DFT results

SevenNet-0 (machine-learned potential) predicts that Ge4 Se4 Sn3 Te3 (space group #160) has an incompressibility of 34 GPa.

DFT (PBEsol) predicts that TiNbN2 (space group P4/mmm) (-0.8% biaxial strain in the (001) plane) has a DOS near E$_{F}$ (about ±0.2 eV) of 0.449 states/eV per atom, a Fermi velocity averaged over the Fermi surface of 7.999 10⁵ m/s, an E$_{strained}$ − E$_{unstrained}$ of 3.068 meV/atom and an avg. in-plane stress (+ = tension) of -6.006 GPa.

r2SCAN meta-GGA predicts that O3 W1 (space group #113) (-1.2% equibiaxial strain in (001)) has an E$_{strained}$ − E$_{unstrained}$ of 3.552 meV/atom and an avg. in-plane stress (+ = tension) of -3.446 GPa.

MACE-MPA-0 (machine-learned potential) gives LiMg6InO8 (space group P4/mmm) an incompressibility of 148 GPa.

optB88-vdW gives ordered Hf$_{0.5}$Zr$_{0.5}$Si$_{1.5}$Ge$_{0.5}$ (space group #8) (using the HfTiSi$_{3}$Ge cell parameters) a DOS near E$_{F}$ (about ±0.4 eV) of 0.260 states/eV per atom.

DFT (PBEsol) predicts that Ga2YBN4 (space group Pm) has a theoretical density of 5.371 g/cm3, a nearest-neighbor distance averaged over all atoms of 1.790 Å, a unit-cell parameter a of 5.101 Å, a unit-cell parameter b of 3.243 Å, a lattice parameter c of 5.517 Å and a ∠(a, c) of the conventional cell of 90.32 degrees.

PET-OMat-S (machine-learned potential) predicts that FeSb$_{3}$ skutterudite has a V/N of 24.2 A^3/atom.

GW (G0W0@PBE) predicts that S4 Sn1 Ti1 (space group #156) (at 2 gigapascals) has a calculated smallest valence-to-conduction band gap at the same k-point of 1.479 eV.

Experiment gives Mg1 Nb2 O6 (Pbcn) an optical gap of 4.2 eV (single crystal, 15 K, optical absorption edge). HSE06@PBE predicts that Mg1 Nb2 O6 (space group #14) has a calculated smallest valence-to-conduction band gap at the same k-point of 5.302 eV.

Experiment gives AlAs (zinc blende, F-43m) a highest zone-centre phonon of 363 cm⁻¹ (Raman). r2SCAN meta-GGA gives wurtzite AlAs (space group #186) (remark: without LO-TO splitting) a maximum zone-center phonon frequency (no LO-TO splitting) of 365 cm⁻¹.

DFT (PBEsol) gives a nanosheet of C (+4.8% in-plane uniaxial strain perpendicular to the shortest lattice vector, other dimensions fixed) (remark: doubtful) an electron work function of 4.49 eV.

SevenNet-l3i5 (machine-learned potential) predicts that Al1 O3 Ti1 (space group #161) has an incompressibility of 209 GPa.

MACE-MPA-0 (machine-learned potential) gives Al4 As3 In2 Sb3 (space group #8) a θ$_{D}$^el of 252.5 K.

In the lab, Ti (P63/mmc) shows a volume of 17.66 Å³/atom (diffraction). PET-OMat-S (machine-learned potential) predicts that Ti (space group Fm-3m) has a V/N of 17.2 A^3/atom.

DFT (PBEsol) predicts that Co2PdNiGe4 (space group Pm) (+2% uniaxial strain along [010], other dimensions held) has a nearest-neighbor distance averaged over all atoms of 2.358 Å, a minimum distance from Ni to its nearest neighbors of 2.369 Å and a longest Ni–neighbour distance in the first coordination sphere of 2.906 Å.

Experiment gives Ca1 O4 S1 (anhydrite, Cmcm) a static permittivity of 6.3 (logging-tool table value, heading misprinted as farads/m). DFT (PBE) gives Ca1 O4 S1 (space group #216) an ε(0) of 3.4.

TPSS gives Cu a DOS near E$_{F}$ (about ±0.2 eV) of 0.296 states/eV per atom.

r2SCAN+rVV10 predicts that Ru5Ni3 (space group Im-3m) (remark: doubtful) has a V/N of 12.6 A^3/atom.

DFT (PBEsol) predicts that CaZrO3 (space group Cm) (-2.4% biaxial strain in the (010) plane) (remark: doubtful) has an orientationally averaged effective hole mass (harmonic average) of 3.711 m_e.

PET-MAD-S 1.6 (machine-learned potential) gives ordered Ge$_{1.5}$Si$_{1.5}$N$_{4}$ (space group #44) (-2.25% equibiaxial strain in (001)) an E$_{strained}$ − E$_{unstrained}$ of 15.22 meV/atom and an avg. in-plane stress (+ = tension) of -12.49 GPa.

B3LYP predicts that spinel ZnSc$_{2}$O$_{4}$ ((001) plane strained biaxially by +2%, remaining dimensions unchanged) has a calculated smallest valence-to-conduction band gap at the same k-point of 5.069 eV.

PET-OMat-S (machine-learned potential) predicts that a sheet of WMoTe4 (-0.8% biaxial strain in its plane) (remark: without LO-TO splitting) has a maximum zone-center phonon frequency (no LO-TO splitting) of 282 cm⁻¹.

DFT (PBE) gives Al3 O6 Sc1 (space group #8) a V/N of 9.9 A^3/atom.

rev-vdW-DF2 gives O2 Zr1 (space group #141) (using the TiO$_{2}$ cell parameters) a softest optical mode frequency at q = 0 (negative if unstable) of -161.8 cm⁻¹.

SevenNet-l3i5 (machine-learned potential) gives C2 Ta1 W1 (space group #164) a V/N of 11.4 A^3/atom.

DFT-LDA gives Al2 B3 N2 P3 (space group #8) (under uniaxial strain of +1.5% in the [010] direction) a V/N of 11.8 A^3/atom.

DFT (PBEsol) predicts that Li2Cd2NSb (space group R3m) has a formation energy from the elements of -0.05 eV per atom.

HSE06@PBE predicts that Ba4InNbO8 (space group C2/m) (+3% biaxial strain in the (100) plane) has a calculated band gap of 4.26 eV.

PET-MAD-S 1.6 (machine-learned potential) gives ordered Sc$_{0.4}$In$_{0.2}$Ga$_{0.4}$N (space group #71) a softest optical mode frequency at q = 0 (negative if unstable) of -237.1 cm⁻¹.

CHGNet 0.3.0 (machine-learned potential) gives ordered CoGe$_{0.5}$Si$_{0.5}$ (space group #4) (under uniaxial strain of +0.5% in the [010] direction) a V/N of 11.6 A^3/atom.

DFT (PBE) predicts that As5 In6 P1 (space group #156) has a theoretical density of 5.204 g/cm3, a nearest-neighbor distance averaged over all atoms of 2.653 Å, a unit-cell parameter a of 4.339 Å, a lattice parameter c of 21.41 Å and an average nearest-neighbor distance at the 4-coordinate In site of 2.664 Å.

WC gives Ge2Si (space group I4/mmm) a DOS near E$_{F}$ (about ±0.2 eV) of 0.431 states/eV per atom and a Fermi velocity averaged over the Fermi surface of 11.92 10⁵ m/s.